At the PBE+D3(BJ) level, HfPtSe4 [P2/m] shows a frequency of the lowest Γ-point optical mode (negative values denote imaginary frequencies) of -85.16 cm-1.

According to DFT (PBE), TiSnPt2S8 [C2/m] has an enthalpy of formation of -0.54 eV atom⁻¹.

According to DFT (PBEsol), NiMo [P-6m2] (remark: doubtful: the cell is unstable against strain in DFT) has an elastic modulus C11 of 270.4 GPa, an elastic modulus C12 of 319.4 GPa, an elastic modulus C13 of 151.4 GPa, an elastic modulus C33 of 433.7 GPa and an elastic modulus C44 of 96.91 GPa.

According to vdW-DF-C09, In2TeSe [P63mc] (remark: doubtful: the gap is so narrow that the bands may be crossed or inverted) has a computed electronic band gap of 0.06 eV.

At the PBE0@PBE level, SnGeO4 [P321] (under 1 GPa pressure) shows a computed electronic band gap of 4.71 eV.

At the HSE06@PBE level, ZnSnO2 [P4mm] shows a computed min. direct gap of 2.488 eV.

At the WC level, Zr6Al2CO [C2/m] shows an average DOS within approximately ±0.2 eV of the Fermi level of 0.637 states/eV per atom.

At the hybrid DFT (HSE06) level, a sheet of B2PN (-1.6% uniaxial strain along a shortest lattice vector) shows an electron affinity χ of 2.73 eV.

At the DFT (PBEsol) level, HfSi2N4 [P2_1/m] shows a cell volume per atom of 12.2 Å³/atom.

At the PBE+D3(BJ) level, ReSTe [P-6m2] (under 8 GPa pressure) shows a cell volume per atom of 18.0 Å³/atom. Experiment gives ReSTe (F-43m) at ambient pressure a volume of 21.11 Å³/atom (296 K, diffraction).

According to DFT (PBE), TiCr2Ge6 [C222] (-1.5% equibiaxial strain in (001)) (remark: doubtful) has an average DOS within approximately ±0.2 eV of the Fermi level of 0.343 states/eV per atom and a spin polarization near EF of -24.06 %.

According to PET-OMat-S (machine-learned potential), NiCu2Al5 [Pmm2] has an enthalpy of formation of -0.18 eV atom⁻¹.

At the DFT (PBEsol) level, Li2PdSb [F-43m] shows a ρ of 6.449 g/cm³, an avg. NN distance rNN of 2.725 Å, a unit-cell edge length a of 6.294 Å and an average distance from the Sb site to its 8 nearest neighbors of 2.725 Å.

At the PET-MAD-S 1.6 (machine-learned potential) level, a 2D sheet of HfZrSe2Te2 (+6% uniaxial strain along the shortest lattice vector, other dimensions fixed) shows a strain energy per atom of 25.18 meV per atom and a uniaxial stress as force per unit width (positive for tension) of 2.892 N/m.

According to HSEsol, SnSi2 [P3m1] has a computed electronic band gap of 0.65 eV.

According to PET-OMat-S (machine-learned potential), Ti2TaVO8 [Pmm2] (+1.5% shear, axes [100] and [001]) has a strain energy per atom of 0.067 meV per atom and a shearing stress of 0.490 GPa.

At the DFT (LDA) level, VWO4 [Cmmm] (under 5 GPa pressure) shows an average DOS within approximately ±0.2 eV of the Fermi level of 0.540 states/eV per atom and a maximum site-projected spin moment of 0.001 Bohr magnetons.

According to DFT (PBEsol), Al3As2Sb [P3m1] (remark: without LO-TO splitting) has a maximum zone-center phonon frequency (no LO-TO splitting) of 373 cm-1.

At the GFN1-xTB (tight binding) level, In6As5N [P31m] (+2.4% equibiaxial strain in (0001)) shows a strain energy per atom of 8.105 meV per atom and a direction-averaged in-plane stress σip (positive for tension) of 2.098 GPa.

At the SevenNet-l3i5 (machine-learned potential) level, TiZr2N3 [P-3m1] shows an enthalpy of formation of -1.69 eV atom⁻¹.

According to DFT (PBE), a 2D sheet of NiAsS3 has a valence band maximum below the vacuum level of 5.11 eV.

At the DFT (PBEsol) level, K2Hg3Ge2S8 [C2] (-3% uniaxial strain along [100]) shows a unit-cell edge length a of 9.328 Å, a b-axis length of 8.555 Å, a lattice parameter c of 9.704 Å, a ρ of 4.654 g/cm³, an avg. NN distance rNN of 2.381 Å and a minimum first-shell distance around S of 2.188 Å. When K2Hg3Ge2S8 (C2) is measured, a = 9.595, b = 8.361, c = 9.664 Å (single crystal, 293 K, single-crystal X-ray diffraction, on the paper's own axes). When unstrained K2Hg3Ge2S8 (α, orthorhombic, Aea2) is measured, the density is 4.674 g/cm³ (X-ray density).

At the DFT (PBEsol) level, Ge5Si3 [P3m1] (uniaxially strained by -1.2% along [0001]) shows a strain energy per atom of 1.659 meV per atom and an axial stress under uniaxial loading (tensile positive) of -2.015 GPa.

According to PET-OMAD-S (machine-learned potential), SiSeI2 [C2/m] (remark: doubtful: it includes the strain energy of another functional's geometry) has an enthalpy of formation of -0.06 eV atom⁻¹.